Compound  Symmetry  Case  Theory  Remark  Result  experiment
Li2ZnGe  F-43m  -  GGA-PBE  -  volume 14.7 Å³/atom  volume 14.28 Å³/atom (diffraction)
trigonal Ba3O9Ru2Sr  #164  -  r2SCAN meta-GGA  doubtful: the cell isn't fully relaxed  net magnetic moment 0.40 μB/atom  -
tetragonal Al7Zn  #123  -  PET-OMAD-S (machine-learned potential)  -  formation energy 0.01 eV/atom  -
Se  C2/m  at 0.5 GPa  PBE+D3  -  mean Fermi velocity 6.226 10⁵ m/s  -
hexagonal Au5K  #191  -  r2SCAN meta-GGA  -  volume 21.4 Å³/atom  volume 20.75 Å³/atom (diffraction)
tetragonal GeSc2Se2Te2  #119  uniaxially strained by +2.25% along [100]  r2SCAN meta-GGA  -  volume 27.1 Å³/atom  -
monoclinic B2InN3  #12  -  rev-vdW-DF2  -  volume 10.3 Å³/atom  -
rhombohedral GeSb2SeTe3  #160  -  rev-vdW-DF2  doubtful: the gap is so narrow that the bands may be inverted  hole mass (harmonic mean over directions) 0.099 m_e  -
Ta4WTiC6  C2/m  -  revTPSS  -  computed band gap 0.00 eV  -
PbZrO2Se  P4/mmm  at 5 GPa  GGA-PBEsol  -  lattice constant a 4.101 Å; lattice constant c 5.295 Å; density 7.634 g/cm³; mean distance to the nearest neighbour 2.340 Å; shortest distance from Se to its first shell of neighbours 2.648 Å; longest distance from Se to its first shell of neighbours 2.900 Å  -
beta-N4Si3  -  +1.5% biaxial (0001) strain at constant perpendicular cell length  PBE+D3  -  energy relative to the unstrained cell 8.448 meV/atom; mean in-plane stress, positive in tension 8.321 GPa  -
hexagonal AsIRu  #187  -  rev-vdW-DF2  -  density of states within about 0.2 eV of the Fermi level 1.155 states/eV per atom  -
Cs5AuSb2  R-3m  -  GGA-PBE  -  hole mass (harmonic mean over directions) 0.782 m_e  -
trigonal Al3GaN6Sc2  #156  -  GW (G0W0@PBE)  -  computed smallest direct gap 3.259 eV  -
monoclinic FeNi2Pt3  #10  -  EAM (force field)  -  volume 12.7 Å³/atom  -
monoclinic ordered Sc0.75In0.25N  #12  C2/m-ordered, unlike-pair fraction 46%  PET-MAD-S 1.6 (machine-learned potential)  -  formation energy -1.64 eV/atom  -
Cd4SSe3  P4/mmm  -  rev-vdW-DF2  -  volume 22.3 Å³/atom  -
orthorhombic CeClO  #67  -  GGA-PBE  -  largest spin moment on one atom 0.949 μB  -
rhombohedral ordered Mg0.2Cd0.8O  #160  -  GGA-PBE  -  density 5.779 g/cm³; mean distance to the nearest neighbour 2.148 Å; lattice constant a 3.535 Å; lattice constant c 44.13 Å; mean distance from the Cd site to its 4 nearest neighbours 2.209 Å  -
orthorhombic As3B5N2  #44  under 8 GPa  GGA-PBE  -  volume 9.9 Å³/atom  -
trigonal ordered Al0.5Ga0.5As  #156  -  DFT-LDA  -  mean electron effective mass 0.07 m_e  -
rhombohedral ordered InTe0.5S0.5  #166  -  GGA-PBE  -  formation energy -0.32 eV/atom  -
rhombohedral CaO4Zn3  #160  -  GGA-PBE  -  hole mass (harmonic mean over directions) 1.024 m_e  -
tetragonal Al2GaN3  #119  -  GW (G0W0@PBE)  -  computed band gap 4.53 eV  Al2GaN3 (alloy, P63mc): band gap 4.87 eV (film, optical transmittance and reflectance)
tetragonal AgIn  #123  initially P4/mmm  r2SCAN meta-GGA  -  volume 20.4 Å³/atom  -
SSeSn  -  sheet, both in-plane lattice constants changed by +6%  GGA-PBE  -  computed band gap 1.13 eV  -
monoclinic As4Cu6K3Na3  #8  -2.25% equibiaxial strain in (001)  GGA-PBEsol  -  hole mass (harmonic mean over directions) 0.458 m_e; energy relative to the unstrained cell 2.719 meV/atom; mean in-plane stress, positive in tension -0.867 GPa  -
hexagonal GaTe  P63/mmc  -  DFT-LDA  -  volume 29.3 Å³/atom  GaTe (C2/m): volume 29.94 Å³/atom (diffraction)
rhombohedral ordered Si0.5Ge0.5  #160  -  Tersoff (force field)  -  volume 21.3 Å³/atom  -
monoclinic Al5Co2CuMnPt  #6  -  GGA-PBEsol  -  volume 12.4 Å³/atom  -
orthorhombic MgO3Si  #44  Imm2 starting structure  MS2  -  volume 8.6 Å³/atom  MgO3Si (Pbca): volume 10.39 Å³/atom (diffraction)
Hf2Zr2TiN5  R-3m  +0.5% biaxial strain in the (0001) plane  SevenNet-l3i5 (machine-learned potential)  -  volume 11.6 Å³/atom  -